Ti [Im-3m]
functional: optB88-vdW
density of states within about 0.2 eV of the Fermi level: 2.239 states/eV per atom
mean Fermi velocity: 3.035 10⁵ m/s

Co3 Ni5 Sn4 Ti4 [P$\bar{4}$3m]
functional: GGA-PBE
density: 8.304 g/cm³
mean distance to the nearest neighbour: 2.626 Å
lattice constant a: 6.103 Å
mean distance from the Ti site to its 14 nearest neighbours: 2.818 Å

Fe5Co [P-3m1]
functional: EAM (force field)
volume: 11.7 Å³/atom

Lu1 O8 Ta2 Y1 [P2], +2.4% (010) biaxial strain
functional: HSE06@PBE
calculated band gap: 5.94 eV

Ce2TeS [P4/mmm], +0.5% biaxial strain in the (100) plane
functional: PET-OMat-S (machine-learned potential)
volume: 28.6 Å³/atom

Se1 Te1 W1 [P3m1]
functional: PBE+D3(BJ)
density: 9.717 g/cm³
mean distance to the nearest neighbour: 2.615 Å
lattice constant a: 3.388 Å
lattice constant c: 26.85 Å
mean distance from the W site to its 6 nearest neighbours: 2.629 Å

Al2AsSb [P3m1], -2% biaxial strain in the (0001) plane
functional: PET-OMAD-S (machine-learned potential)
energy relative to the unstrained cell: 8.085 meV/atom
mean in-plane stress, positive in tension: -2.639 GPa

lutetium orthotantalate [Pmn2$_{1}$], in the unit cell of ScTaO$_{4}$
functional: r²SCAN
remark: doubtful
hole mass (harmonic mean over directions): 2.582 m_e

Mn4 O15 Pb5 Zr1 [Pmm2]
functional: PBE+U
largest spin moment on one atom: 3.330 μB

Cu3 Mn4 O12 Y1 [Im$\bar{3}$]
functional: PBE+U
energy of formation: -1.84 eV/atom

Rb2TeO3 [C2/m], +1% biaxial strain in the (010) plane
functional: GGA-PBEsol
energy relative to the unstrained cell: 0.357 meV/atom
mean in-plane stress, positive in tension: 0.351 GPa

SnGe3Se4 [Pm]
functional: rev-vdW-DF2
lattice constant a: 4.417 Å
lattice constant b: 3.964 Å
lattice constant c: 11.21 Å
density: 5.520 g/cm³
mean distance to the nearest neighbour: 2.615 Å
β of the conventional cell: 90.44 °

Ba1 Ga6 Zr1 [P4/mmm]
functional: PET-OMat-S (machine-learned potential)
energy of formation: -0.25 eV/atom

As3 B1 Ga2 [P3m1], pressurized to 1.5 GPa
functional: r²SCAN
change in volume: -1.678 %

Al2 N1 P1 [R3m]
functional: GGA-PBEsol
remark: without LO-TO splitting
top optical phonon: 639 cm-1

ordered Ga$_{0.5}$Al$_{0.5}$As [P3m1]
functional: GGA-PBEsol
lowest optical phonon at the zone centre (negative if imaginary): 61.38 cm⁻¹

ScGaAlN3 [P3m1]
functional: PET-OMAD-S+D3(BJ) (machine-learned potential)
energy of formation: -1.29 eV/atom

B1 caesium iodide
functional: r²SCAN
remark: without LO-TO splitting
top optical phonon: 62 cm-1
expt.: CsI (Pm-3m): highest zone-centre phonon = 63.7 cm⁻¹ (give or take 1.7)

Al2 Ga1 N6 Sc3 [Cm]
functional: GGA-PBE
hole mass (harmonic mean over directions): 1.524 m_e

SnCuO2 [P4mm]
functional: PBE+D3(BJ)
remark: without LO-TO splitting
top optical phonon: 517 cm-1

TaNbCN [R3m]
functional: GGA-PBEsol
resistivity times mean free path, ρλ (in the basal plane): 6.794 10⁻¹⁶ Ω m²
resistivity times mean free path, ρλ (along c): 18.11 10⁻¹⁶ Ω m²

Cu2 Hf1 O4 V1 [P4/mmm]
functional: r²SCAN
net moment: 0.32 μB/atom

Bi1 Fe2 La1 O6 [R32], treated as non-magnetic
functional: LAK
density of states within about 0.2 eV of the Fermi level: 1.131 states/eV per atom

gadolinium orthogallate [R3c]
functional: SevenNet-l3i5 (machine-learned potential)
remark: without LO-TO splitting
top optical phonon: 644 cm-1